Simulation summary

orthorhombic SrPb intermetallic in Cmcm, (0 1 0) slab, 6.1 Å thick by PBEsol -> WF 2.32 eV
monoclinic Mn2Fe2Co intermetallic in C2/m, (1 0 0) slab, 11.5 Å thick by RPBE (remark: doubtful: it includes the strain energy of another functional's geometry) -> specific surface energy 2.54 J/m²
Ga2Al2P3Cl3, film, in (100) orientation,, thickness ≈ 10 Å, indices referred to the ordered cell, N substituted for the outermost P by PBEsol -> E_vac − E_CBM 4.38 eV
rutile titanium dioxide, (1 0 0) slab, 6.9 Å thick by PBEsol -> average nearest-neighbor distance ⟨dNN⟩ 1.869 Å, geometric slab thickness excluding atomic radii 6.464 Å, shortest interatomic distance 1.842 Å
MnP-type PdSn, (0 1 0) slab, 7.8 Å thick by PBEsol -> density of electronic states g(E) within roughly 0.4 eV on either side of the Fermi level 0.468 states/eV per atom
Au3In in Pmmn, (100) surface, 9.4 Å film by vdW-DF-cx -> calculated band gap Eg 0.00 eV
quartz (silica) in P3121, (0001) slab, 12.7 Å thick by LAK -> IP 8.76 eV [measured: SiO2 (amorphous): ionisation energy = 9.4 eV]
HfO2 in P42/nmc, neutral Hf interstitial, under +3% of biaxial strain in the (001) plane, 24-atom cell by HSE06@PBE -> calculated largest eigenvalue gap in the neighborhood of the Fermi level 3.559 eV, calculated HOMO-LUMO energy gap ΔEHL 1.345 eV [measured: undoped HfO2 (phase not stated): band gap = 5.5 eV]
Ga2AlPAs2 in Pm by GFN1-xTB (tight binding) -> average volume per atom 22.8 Å³ per atom
monoclinic GeSi5N8 in Pm, Al_Si center (site 4 of 5), sublattice concentration 1/10 by LDA (remark: doubtful: the moment doesn't fit the electron count, so bands are partly filled on this k-mesh) -> net magnetic moment of the simulation cell (spin only) 0.627 μB, largest atomic spin magnetic moment 0.166 μB
SnSb2Te4 in R-3m by rev-vdW-DF2 -> average volume per atom 32.6 Å³ per atom [measured: volume = 31.94 Å³/atom (diffraction)]
monoclinic hafnium titanate (HfTiO4) in P2/c, (0 0 1) slab, 7.6 Å thick by MACE-MPA-0 (machine-learned potential) -> specific surface energy 1.06 J/m²